First-principles data

## GeGa2Se2Te2 in I-4m2
DFT (r2SCAN) results
atomic volume: 24.7 Å³/atom

## NbVN2 in P4/mmm
DFT (PBE) results
atomic volume: 10.0 Å³/atom

## Cd3Se3O10 in P21, -1.5% biaxial strain in the (010) plane
DFT (PBEsol) results
longest center-to-vertex distance in the O coordination polyhedron: 1.762 Å
out-of-plane strain normal to (010): 1.166 %

## BaFe2NbO6 in R3
LDA+U results
maximum local spin moment: 4.043 Bohr magnetons

## ScTaO4 in Pbcn
MACE-MPA-0 (machine-learned potential) results
G_VRH: 104.0 GPa
VRH-averaged elastic modulus E: 264.5 GPa
ν (Hill average): 0.272
longitudinal sound velocity v_l (polycrystalline): 6.993 km s⁻¹
polycrystalline transverse sound velocity: 3.912 km s⁻¹
Debye temperature derived from elastic moduli: 569.3 K

## Sc3LaB in Pm-3m
MACE-MPA-0 (machine-learned potential) results
G_VRH: 35.65 GPa
VRH-averaged elastic modulus E: 87.71 GPa
elastic stiffness coefficient c11: 105.3 GPa
elastic stiffness coefficient c12: 28.59 GPa
elastic stiffness coefficient c44: 33.97 GPa

## NiCuAl in P3m1
LDA (VWN) results
computed bandgap: 0.00 eV

## Au2Cu in P-3m1, +0.75% biaxial strain in the (0001) plane
DFT (PBE) results
remark: doubtful
out-of-plane strain normal to (0001): -0.790 %

## orthorhombic potassium niobate
DFT (PBE) results
remark: without LO-TO splitting
highest Γ-point phonon frequency: 605 1/cm
measured: highest zone-centre phonon 600 cm⁻¹ (orthorhombic perovskite, ceramic, 300 K, Raman)

## Mn2Nb4Si3Ge2 in Ibam
DFT (PBE) results
maximum local spin moment: 2.300 Bohr magnetons

## Na4NCl in P-6m2
DFT (PBE) results
atomic volume: 21.8 Å³/atom

## MgLuIn3Ga3 in P-4m2
DFT (PBEsol) results
DOS near E_F (about ±0.2 eV): 0.440 states/eV per atom